compound & symmetry & method & volume per atom [Å³/atom] & measured \\
\hline
Ir$_3$Ru & #44 & PET-OMAD-S (machine-learned potential) & 14 & - \\
ZrMo$_2$O$_8$ & #164 & SevenNet-0+D3(BJ) (machine-learned potential) & 16 & ZrMo2O8 (C2/c): volume = 13.00 Å³/atom (diffraction) \\
Y$_3$In$_2$N$_5$ & #166 & r²SCAN & 14 & - \\
Ti$_4$Co$_4$SbAs$_3$ & #215 & MACE-MPA-0+D3(BJ) (machine-learned potential) & 15 & - \\
Mg$_2$SiGeO$_6$ & #8 & SevenNet-0 (machine-learned potential) & 11 & - \\
rock-salt ZrC & - & GGA-PBE & 13 & volume = 12.98 Å³/atom (298 K, diffraction) \\
TiNiCuZn & #99 & PET-OMat-S (machine-learned potential) & 13 & - \\
CaZnC$_2$O$_6$ & #148 & PBE+U & 11 & - \\
BiSb & #160 & PET-MAD-S 1.6+D3(BJ) (machine-learned potential) & 33 & - \\
MgZnO$_2$ & #31 & MACE-MPA-0 (machine-learned potential) & 13 & - \\
chalcopyrite LiInTe$_2$ & - & PBE+D3(BJ) & 32 & - \\
Sn$_2$Si$_3$C$_4$Ge & #1 & PET-OMat-S+D3(BJ) (machine-learned potential) & 14 & - \\
Pb$_2$ZrTiO$_6$ & #107 & PET-OMAD-S (machine-learned potential) & 13 & - \\
W$_2$MoGeSi$_5$ & #8 & GGA-PBEsol & 14 & - \\
WTi$_3$O$_8$ & #21 & MACE-MPA-0 (machine-learned potential) & 12 & - \\
In$_2$Al$_8$P$_5$SbAs$_4$ & #8 & MACE-MPA-0 (machine-learned potential) & 23 & - \\
TiNb$_3$C$_4$ & #221 & MACE-MPA-0 (machine-learned potential) & 11 & - \\
hexagonal LiZnSb & #186 & PET-MAD-S 1.6+D3(BJ) (machine-learned potential) & 20 & - \\
Ta3Nb2VN6 & P3 & GGA-PBE & 11 & - \\
Si$_5$C$_3$SnGe & #8 & GFN1-xTB (tight binding) & 16 & - \\
1T-SnSe$_2$ & - & SevenNet-l3i5+D3(BJ) (machine-learned potential) & 26 & volume = 25.74 Å³/atom (diffraction) \\
V$_2$Co$_2$SnSi & #115 & GGA-PBE & 15 & - \\
I-Cu$_2$WS$_4$ & - & rev-vdW-DF2 & 21 & - \\
SnSb & Immm & PET-OMAD-S (machine-learned potential) & 28 & SnSb (Fm-3m): volume = 28.79 Å³/atom (diffraction) \\